Calculated properties

the CaPd5(21-30) surface in P6/mmm was studied in r2SCAN, where its surface energy equals 1.4 J/m2.
the Li2C2(111) surface in Cmce was studied in r2SCAN, where its surface energy equals 0.4 J/m2.
Within r2SCAN, the (114) surface of V2Ru in I4/mmm is found to have a work function of 4.0 eV.
Within r²SCAN+U+rVV10, Ba3NiO4 in R-3 is found to have an elongation of the equilibrium shape of 1, a flatness of the equilibrium shape of 1.2, a share of the equilibrium shape on its main form of face of 21 %, a mean surface energy of the equilibrium shape of 0.86 J/m², a formation energy of a 5 nm particle of -2.293 eV per atom and a sphericity of the equilibrium shape of 0.95.
La6AgSb5 in Cmcm was studied in r2SCAN, where its magnetic moment equals 0.0 μB/atom.
As2Se3 in R3 was studied in r²SCAN+rVV10, where its density equals 4.25 g/cm³, its energy above competing phases equals 45 meV/atom and its cohesive energy equals 2.94 eV/atom. When As2Se3 (amorphous, glass) is measured, the density is 4.69 g/cm³. When As2Se3 (phase not stated) is measured, the cohesive energy is 2.93 eV per atom (heats of formation).
MgMoN2 in P63/mmc was studied in r2SCAN, where its density equals 6.27 g/cm³, its energy above competing phases equals 89 meV/atom and its cohesive energy equals 5.21 eV/atom.
Within r2SCAN, Sr3Sn5 in Cmcm is found to have a bulk modulus of 36 GPa.
Within r2SCAN, PtGaAl in R-3m is found to have a bulk modulus of 139 GPa.
BeSi4Te in P3m1 was studied in r²SCAN+rVV10, where its density equals 3.31 g/cm³, its energy above competing phases equals 122 meV/atom and its cohesive energy equals 4.31 eV/atom.
Within NEVPT2, wurtzite ZnTe in P63mc is found to have an energy of Co²⁺'s ⁴T1(F) band of 0.7 eV and an energy of Co²⁺'s ⁴T1(P) band of 2.27 eV.
Within r2SCAN, ScCo7Ga16 in P1 is found to have a shear modulus of 55 GPa and a Young's modulus of 139 GPa.
fergusonite-type NdTaO4 was studied in r²SCAN0 (remark: 4f moments left out), where its magnetic moment equals 0.0 μB/atom.
Within r2SCAN, the Sc5Ir2Ga5(130) surface in Immm (remark: on (130), nearest to Ga) is found to have an energy of H2's fragments side by side in r2SCAN of -0.68 eV.
the Ta6WFe6(01-12) surface in R-3m was studied in r2SCAN, where its work function equals 4.2 eV.
Ag16Mg7SnGe8Se32 in P1 was studied in HSEsol, where its volume equals 25 Å³/atom.
the Cs5RbPtTe2(001) surface in Amm2 was studied in r²SCAN+rVV10, where its surface energy equals 0.3 J/m2.
Within r2SCAN, the PtAg2(031) surface in Immm (slab: large) is found to have an adsorption energy of O by r2SCAN of 1.28 eV, an adsorption energy of OH by r2SCAN of 0.60 eV and an adsorption energy of O less that of OH by r2SCAN of 0.67 eV.
Within r2SCAN, Zn8Te2Se5S in P3m1 is found to have a density of 5.26 g/cm³, an energy above competing phases of 36 meV/atom and a cohesive energy of 2.75 eV/atom.
Within r2SCAN, Cu2MoO4 in P4/nbm is found to have a density of 5.08 g/cm³, an energy above competing phases of 88 meV/atom and a cohesive energy of 4.87 eV/atom.
NiRh2S4 in Fd-3m was studied in r2SCAN, where its density equals 5.73 g/cm³, its energy above competing phases equals -2 meV/atom, its cohesive energy equals 4.48 eV/atom and its states at Fermi level equals 0.49 per eV per atom.
Within HSEsol, La2Sm2CdZnPdPtO12 in P-1 (remark: 4f levels left out) is found to have a calculated band gap of 3.1 eV.
ZnInGa2As3Te in Cmc21 was studied in r2SCAN, where its formation energy equals -0.4 eV/atom.
Within optB86b-vdW, LaBiOSe2 in P4/nmm is found to have a volume of 25 Å³/atom.
Within r²SCAN+rVV10, TlSe2 in I-42d is found to have a magnetic moment of 0.0 μB/atom.
Within r²SCAN+rVV10, Li2BaSi in Pmmn is found to have a magnetic moment of 0.0 μB/atom.
Within HSE06, Na11La3H8O6 in Cmmm is found to have a calculated least direct gap of 4.65 eV and a density of 3.11 g/cm³.
Within a hybrid's calculation of manganese's light (HSE06 ΔSCF on r²SCAN+U's structure, scaled to measurement), SrCdB2O5 in C2/c is found to have an energy of Mn²⁺'s emission of 1.92 eV.
Within the study of adsorption in HSE06 (starting from r²SCAN's structures), the Ca5Ta4O15(0001) surface in P-3c1 is found to have an adsorption energy of OH by HSE06 of 2.15 eV.
Within r2SCAN, CaY3CuAu3Si4 in P-6m2 is found to have a formation energy of -0.8 eV/atom.
RbSc2Hf5N8 in R-3m was studied in LDA, where its share of the equilibrium shape on its main form of face equals 65 %, its elongation of the equilibrium shape equals 1 and its sphericity of the equilibrium shape equals 0.66.
Rb3Li2GaMo4O16 in I-42d was studied in r²SCAN+U, where its shear modulus equals 14 GPa and its Young's modulus equals 36 GPa.